Computed values

compound & space group & system & experiment & method & remark & result \\
\hline
PbMgSSe & No. 12 & - & - & PBEsol & - & bulk modulus 62 GPa \\
YGaF$_6$ & No. 225 & - & - & rMGGAC & - & mean electron mass 0.62 electron masses \\
ordered Y$_2$Se$_{0.5}$S$_{1.5}$Te & No. 5 & - & - & HSE06 & - & highest zone-centre vibration of the computed cell 315.9 cm⁻¹; energy of mixing from Y2Se2Te and Y2S2Te in the Immm structure 4.483 meV/atom \\
ordered Mg$_{0.4}$Zn$_{0.6}$O & No. 8 & - & - & PBEsol & doubtful & hole mass (harmonic mean over directions) 0.719 m_e \\
CsHgInI6 & P312 & - & - & r2SCAN+D4 & - & lowest optical phonon at the zone centre (negative if imaginary) 22.73 cm⁻¹; mean electronic relative permittivity 3.887; long-wavelength refractive index (mean over directions) 1.972 \\
TiNbW2N4 & Amm2 & - & - & PBEsol & without LO-TO splitting & top optical phonon 629 cm⁻¹ \\
MgZn2S2Te & P3m1 & - & - & PBEsol & - & bulk modulus 60 GPa \\
Ca2OBrI & C2/m & - & - & PBEsol & - & volume 27.4 Å³ per atom \\
rubidium hydrogen sulfide & No. 11 & - & - & r2SCAN & without LO-TO splitting & top optical phonon 2657 cm⁻¹ \\
CaMgGe & No. 216 & - & - & PBEsol+D3 & - & energy of formation -0.53 eV per atom \\
Sr$_2$ZnO$_3$ & No. 71 & - & - & HSE06 & - & lattice constant a 3.480 Å; lattice constant b 3.975 Å; lattice constant c 12.96 Å; density 5.346 g/cm³; mean distance to the nearest neighbour 2.173 Å \\
Rb$_2$LiRhBr$_6$ & No. 164 & under uniaxial strain of +3% in the [11$\bar{2}$0] direction, other dimensions fixed & - & DD-r2SCANH & - & calculated band gap 4.32 eV \\
MgNb$_2$Rh$_3$ & No. 123 & - & - & BLYP+SOC & - & calculated band gap 0.00 eV \\
InAl3P4 & Cm & - & - & r2SCAN & - & density 3.054 g/cm³; mean distance to the nearest neighbour 2.384 Å; lattice constant a 13.09 Å; lattice constant b 3.945 Å; lattice constant c 6.836 Å; β of the conventional cell 100.0 ° \\
strontium carbonate & No. 160 & - & - & PBEsol+D3(BJ) & - & mean electron mass 0.98 electron masses \\
VB$_3$ & No. 166 & - & - & r2SCAN & - & volume 8.4 Å³ per atom \\
Rb$_2$HgSiSe$_4$ & No. 121 & - & - & HSE06 & - & calculated smallest direct gap 2.876 eV \\
ordered BeS$_{0.2}$Te$_{0.8}$ & No. 160 & +2% (10$\bar{1}$0) biaxial strain & - & r2SCAN & - & volume 21.6 Å³ per atom \\
CaMgSn$_2$O$_6$ & No. 146 & - & - & r2SCAN+D3(BJ) & - & mean electronic relative permittivity 3.608; long-wavelength refractive index (mean over directions) 1.900; birefringence (extraordinary less ordinary index) -0.099 \\
titanium trialuminide & No. 194 & - & TiAl3 (tI8, I4/mmm): bulk modulus = 105.6 GPa (polycrystal, average of single-crystal constants) & PET-OMAD-S (machine-learned potential) & - & bulk modulus 96 GPa \\
PbCaS$_2$ & No. 166 & - & - & r2SCAN-L & - & mean electron mass 0.31 electron masses \\
PtS$_2$Cl$_6$ & No. 2 & under 4 GPa pressure & PtS2Cl6 (P-1): a = 4.339, b = 6.821, c = 8.174 Å (on the paper's own axes) & r2SCAN+D3(BJ) & - & lattice constant a 4.771 Å; lattice constant b 5.609 Å; lattice constant c 7.642 Å; density 4.071 g/cm³; mean distance to the nearest neighbour 2.109 Å; shortest distance from Pt to its first shell of neighbours 2.248 Å \\
TaInS$_2$ & No. 187 & under uniaxial strain of +2.4% in the [0001] direction, other dimensions fixed & - & PBEsol & - & resistivity from phonons at 300 K (in the basal plane) 33.04 μΩ cm; resistivity from phonons at 300 K (along c) 45.16 μΩ cm; electron-phonon coupling constant λ 0.464; electrons' mean free path at 300 K 6.910 nm \\
AuAlSeS & No. 3 & - & - & HSE06 & - & density 6.830 g/cm³; mean distance to the nearest neighbour 2.379 Å; lattice constant a 6.293 Å; lattice constant b 3.667 Å; lattice constant c 7.111 Å; β of the conventional cell 96.97 ° \\
ZrPt$_2$Ga & No. 194 & - & - & r2SCAN & - & volume 17.2 Å³ per atom \\
hcp cobalt & - & [1$\bar{1}$00] axis strained uniaxially by +1% & unstrained Co (P63/mmc): volume = 11.08 Å³/atom (diffraction) & PET-OMat-S (machine-learned potential) & - & volume 10.8 Å³ per atom \\
rhodium monoboride & No. 139 & - & - & r2SCAN+SOC & - & density of states within about 0.4 eV of the Fermi level 0.393 states/eV per atom \\
Al$_4$AsBi$_3$ & No. 25 & - & - & LDA & - & energy of formation -0.04 eV per atom \\
silicon dioxide & No. 46 & - & SiO2 (amorphous): band gap = 8.9 eV (approximate) & N12 & doubtful & calculated band gap 6.04 eV \\
ordered In$_{0.8}$Ga$_{0.2}$Sb & No. 44 & - & - & PBEsol & - & energy of formation -0.07 eV per atom \\
NbCo2Zn & Fm-3m & +2.4% biaxial strain in the (001) plane, other dimensions held & - & HSE06 & - & density of states within about 0.2 eV of the Fermi level 0.360 states/eV per atom; spin polarisation near the Fermi level -40.81 %; largest spin moment on one atom 1.917 μB \\
B$_3$As$_2$Sb & No. 44 & - & - & optB88-vdW & - & calculated smallest direct gap 1.643 eV \\